Simulation summary

crystal & symmetry & case & lab value & functional & result \\
\hline
orthorhombic indium oxyfluoride (InOF) & Fddd, no. 70 & anion: F & - & r2SCAN & ΔE$_{rxn}$ for hydrolytic decomposition yielding HF 0.34 eV per H₂O \\
Sc3InS6 & I41/amd & - & - & HSE06 & net magnetic moment μ 0.0 μ_B/atom \\
rhombohedral In$_2$TeSe$_2$ & R$\bar{3}$m, no. 166 & - & - & r2SCAN+rVV10 & net magnetic moment μ 0.0 μ_B/atom \\
orthorhombic Ba$_3$Ti$_2$O$_7$ & Fmm2, no. 42 & - & - & r2SCAN & flatness of the crystal's equilibrium form 2.01; area fraction of the dominant facet family in the Wulff shape 53 %; surface energy weighted by Wulff facet area fractions 0.666 J/m² \\
Zn5Se4S & R3m & - & ZnS0.2Se0.8 (P63mc): band gap = 2.84 eV (nanostructure, UV-vis absorption edge) & HSE06 & computed E$_g$ 2.5 eV \\
cubic Li$_2$CdSb & Fm$\bar{3}$m, no. 225 & - & - & r2SCAN+rVV10 & crystal density 5.41 g cm⁻³; energy relative to competing phases 102 meV per atom; cohesive energy (E$_{coh}$) 2.27 eV atom⁻¹; electronic DOS g(E$_F$) 0.23 per eV per atom \\
HfNiSi & Pnma & - & - & r2SCAN & ΔE$_f$ -0.9 eV atom⁻¹ \\
FeCoB & Fmmm & (021) surface & - & r2SCAN & work function φ 4.6 eV \\
(0 1 0) monoclinic AgSi$_{15}$C$_{16}$ surface & Cm, no. 8 & - & - & r2SCAN & surface energy γ 2.5 J/m² \\
monoclinic Sc$_3$SiSe$_2$ & C2/c, no. 15 & - & - & r2SCAN & volume 20 A^3/atom \\
Sc2CoIn & Fm-3m & - & - & r2SCAN & bulk modulus B$_0$ 85 GPa \\
(1 1 2) orthorhombic NbReSi surface & Pnma, no. 62 & - & - & r2SCAN & surface energy γ 2.2 J/m² \\
monoclinic Li$_5$GaGe$_2$O$_8$ & Cc, no. 9 & - & - & HSE06 & crystal density 3.71 g cm⁻³; energy relative to competing phases -2 meV per atom \\
tetragonal Y$_2$CuSb$_4$ & P$\bar{4}$m2, no. 115 & - & - & r2SCAN & computed E$_g$ 0.0 eV \\
tetragonal CrGeO$_4$ & I4$_1$md, no. 109 & neutral Cr-site vacancy & - & r2SCAN+U & change in total cell magnetization due to one vacancy -6 Bohr magnetons \\
Rb6PdSi2 & R-3m & (0001) surface & - & r2SCAN & work function φ 2.0 eV \\
(0 0 1) tetragonal Tb$_2$OsAl$_4$Si$_2$ surface & I4/mmm, no. 139 & - & - & r2SCAN & surface energy γ 0.9 J/m² \\
monoclinic KC$_3$O$_4$N$_3$ & C2/c, no. 15 & - & - & r2SCAN+rVV10 & crystal density 2.03 g cm⁻³; energy relative to competing phases 483 meV per atom; cohesive energy (E$_{coh}$) 5.08 eV atom⁻¹ \\
rhombohedral TiNbC$_2$ & R$\bar{3}$m, no. 166 & - & - & PBEsol & computed E$_g$ 0.0 eV \\
(1 1 1) cubic Hf$_6$Ni$_7$Al$_{16}$ surface & Fm$\bar{3}$m, no. 225 & without spin polarization & - & r2SCAN & surface energy γ 1.9 J/m² \\
orthorhombic La$_2$ZrS$_5$ & Pnma, no. 62 & - & density = 5.065 g/cm³ (X-ray) & r2SCAN & crystal density 4.95 g cm⁻³; energy relative to competing phases -52 meV per atom; cohesive energy (E$_{coh}$) 5.84 eV atom⁻¹ \\
Er2Ru3Ge5 & Ibam & - & - & r2SCAN & shear modulus μ 76 GPa; Young's modulus 196 GPa \\
K3Au5Pb & Imma & - & - & r2SCAN & bulk modulus B$_0$ 45 GPa \\
(3 1 $\bar{2}$) monoclinic ZnNi$_4$O$_5$ surface & C2/m, no. 12 & - & - & the study of adsorption in HSE06 (starting from r2SCAN's structures) & DFT-HSE06 adsorption energy of atomic hydrogen 1.01 eV \\
(1 1 $\bar{1}$) monoclinic Cu$_8$MnAl$_7$O$_{16}$ surface & C2/m, no. 12 & - & - & r2SCAN & surface energy γ 1.0 J/m² \\
tetragonal Tb$_2$PtAl$_4$Si$_2$ & I4/mmm, no. 139 & - & - & r2SCAN & ΔE$_f$ -0.8 eV atom⁻¹ \\
tetragonal TiNbAl$_6$ & P4/mmm, no. 123 & - & - & r2SCAN & crystal density 4.00 g cm⁻³; energy relative to competing phases 7 meV per atom; cohesive energy (E$_{coh}$) 4.54 eV atom⁻¹; electronic DOS g(E$_F$) 0.26 per eV per atom \\
(11$\bar{2}$0) rhombohedral ZnAl$_4$As$_4$Se surface & R3m, no. 160 & - & - & r2SCAN & surface energy γ 0.8 J/m² \\
(0001) hexagonal Ni$_3$InGa$_2$ surface & P6/mmm, no. 191 & - & - & RPBE & adsorption energy of atomic hydrogen at the GGA-RPBE level -0.537 eV; E$_{ads}$ of CO (RPBE) -1.42 eV; ΔE_H* − ΔE_CO* from RPBE 0.88 eV \\
LaGa2 & P6/mmm & - & - & r2SCAN+rVV10 & elongation of the equilibrium crystal habit 1; flatness of the crystal's equilibrium form 1.066; surface energy weighted by Wulff facet area fractions 1.19 J/m²; formation energy ΔE$_f$ for a 5 nm crystallite -0.592 eV atom⁻¹; Wulff shape sphericity Ψ 0.91 \\
monoclinic AgAuTeS$_3$ & P2$_1$/c, no. 14 & - & - & r2SCANh & ΔE$_f$ 0.0 eV atom⁻¹ \\
cubic La$_3$ScO$_6$ & Ia$\bar{3}$, no. 206 & - & - & r2SCAN & ΔE$_f$ -3.7 eV atom⁻¹ \\